Computed values

[HSE06@PBE] monoclinic ordered GeS0.5Te0.5 (#8): theoretical VBM–CBM gap = 0.94 eV
[HSE06@PBE] skippenite (Bi2Se2Te) (#166), free-standing 2D crystal, 2 monolayers: theoretical VBM–CBM gap = 1.15 eV; vs expt.: bulk Bi2Se2Te (alloy, R-3m): band gap 0.25 eV (ARPES at 10-80 K)
[PBE] monoclinic WCrSi4 (#12), (100) face, 7.7 Å thick film (remark: doubtful): theoretical VBM–CBM gap = 0.00 eV
[HSE06@PBE] zinc blende ZnS, (110) face, 3.9 Å thick film: theoretical VBM–CBM gap = 4.01 eV; vs expt.: bulk ZnS (cubic, F-43m): band gap 3.8 eV (single crystal)
[PBEsol] SnGe (C2/m): theoretical VBM–CBM gap = 0.00 eV
[HSEsol] tetragonal ordered NaZn0.5Hg0.5As (#115): theoretical VBM–CBM gap = 0.21 eV
[RPBE] orthorhombic Al3P2As (#31), (100) face, 5.9 Å thick film: theoretical VBM–CBM gap = 0.40 eV
[PBE0] monoclinic PbHg2Zn3Se6 (#8): theoretical VBM–CBM gap = 2.38 eV
[r2SCAN] cubic MoAl12 (#204): theoretical VBM–CBM gap = 0.00 eV
[PBEsol] ordered Zr0.5Ti0.5O2, slab cut parallel to the (100) plane, ≈8 Å thick, O → Se substitution at the outermost O sites: theoretical VBM–CBM gap = 2.47 eV
[HSE06@PBE] Na2ClBr (R-3m), (11-20) surface, 4.0 Å film: theoretical VBM–CBM gap = 5.33 eV
[HSE06@PBE] RbLiS (P4/nmm), (100) surface, 6.5 Å film: theoretical VBM–CBM gap = 2.93 eV
[HSE06] rhombohedral GeSb2Se4 (#160): theoretical VBM–CBM gap = 0.44 eV
[HSE06] zinc-blende AlP (F-43m): theoretical VBM–CBM gap = 2.30 eV; vs expt.: band gap 2.43 eV (zincblende, 300 K, indirect)
[PBE0@PBE] NaBiTe2 (R3m): theoretical VBM–CBM gap = 1.91 eV
[HSE06@PBE] hexagonal gallium(II) sulfide, free-standing 2D crystal, 1-layer slab: theoretical VBM–CBM gap = 3.34 eV; vs expt.: GaS (beta-GaS, hexagonal layered, P63/mmc): band gap 2.44 eV (few layers, 10.3 nm, spectroscopic imaging ellipsometry)
[r2SCAN] In2NSb (R3m), (11-20) surface, 5.8 Å film: theoretical VBM–CBM gap = 0.00 eV
[HSE06@PBE] rutile magnesium fluoride: theoretical VBM–CBM gap = 9.34 eV; vs expt.: band gap 12.4 eV (reflectance)
[PBEsol] hexagonal PtAu (#187), (11-20) face, 12.5 Å thick film: theoretical VBM–CBM gap = 0.00 eV; vs expt.: bulk Au0.5Pt0.5 (alloy): band gap 0 eV (metallic, no gap)
[BLYP] germanium, (110) face, 8.0 Å film with H-terminated surfaces (remark: doubtful): theoretical VBM–CBM gap = 0.91 eV
[r2SCAN+rVV10] orthorhombic AlGaMgO4 (#74): theoretical VBM–CBM gap = 4.79 eV
[HSE06@PBE] trigonal Cs2PtC2 (#164), (11-20) face, 8.4 Å thick film: theoretical VBM–CBM gap = 1.47 eV
[WC] Ge2SiH, free-standing 2D crystal: theoretical VBM–CBM gap = 0.83 eV
[PBEsol] Mo, (001) film, about 11 Å thick, with W for the outermost Mo: theoretical VBM–CBM gap = 0.00 eV
[PBE] orthorhombic Al3PN2 (#36): theoretical VBM–CBM gap = 2.55 eV
[LDA] monoclinic ordered Ga0.5Al0.5As (#8), (010) face, 8.0 Å thick film: theoretical VBM–CBM gap = 1.03 eV
[HSE06] monoclinic ordered Sn0.25Ge0.75Te (#8), (010) face, 8.4 Å thick film: theoretical VBM–CBM gap = 0.84 eV
[PBE+U] orthorhombic ordered Hf0.5Ti0.5O2 (#18), (010) face, 7.6 Å thick film: theoretical VBM–CBM gap = 2.90 eV; vs expt.: Hf0.5Ti0.5O2 (orthorhombic, Pbcn): optical gap 3.42 eV (nanostructure, nanocrystalline sputtered film, allowed indirect transition, optical transmission)
[HSE06@PBE] BiSbTe3 (C2/m), sheet, 1 layer: theoretical VBM–CBM gap = 1.21 eV
[r2SCAN] cubic ruthenium diselenide (#205), (001) face, 11.9 Å thick film: theoretical VBM–CBM gap = 0.62 eV; vs expt.: bulk RuSe2 (Pa-3): band gap 0.9 eV
[HSE06@PBE] BaSrZnTeO6 (F-43m): theoretical VBM–CBM gap = 2.79 eV
[HSE06] beta-molybdenum disilicide: theoretical VBM–CBM gap = 0.56 eV